DFT results

HSE gives LuZnAsO in R-3m, No. 166 a theoretical band gap of 1.1 eV.
HSE predicts that BaGe3Te4 in R-3m, No. 166 has a theoretical band gap of 1.2 eV.
r²SCAN predicts that Na2ZnCl4 (sodium tetrachlorozincate) in I-42m, No. 121 has a theoretical band gap of 5.2 eV.
r²SCAN gives CaTi2N2 in I4/mmm, No. 139 a theoretical band gap of 0.0 eV.
HSE predicts that BiBO3 (bismuth orthoborate) in R-3c, No. 167 has a theoretical band gap of 3.7 eV.
r2SCAN+rVV10 gives MgHfGe2Te6 in R3, No. 146 a theoretical band gap of 1.1 eV.
DD-r2SCANH with spin-orbit coupling predicts that Ag3AuSe2 in Cmme has a theoretical band gap of 1.8 eV. Experiment gives Ag3AuSe2 (I4132) a band gap of 0.9 eV (powder, diffuse reflectance).
r²SCAN gives LiSnP in R3m, No. 160 a theoretical band gap of 0.9 eV.
r2SCAN+rVV10 gives La2CoN3 in Immm, No. 71 a theoretical band gap of 0.0 eV.
GGA-PBEsol gives ZrSb2 (zirconium diantimonide) in P4/nmm, No. 129 a theoretical band gap of 0.0 eV.
HSE predicts that TlAsTe2 in R-3m, No. 166 has a theoretical band gap of 0.4 eV. Measurements on TlAsTe2 (amorphous) find an optical gap of 0.62 eV (300 K).
HSE gives CaZn4Se4S in Imm2 a theoretical band gap of 2.4 eV.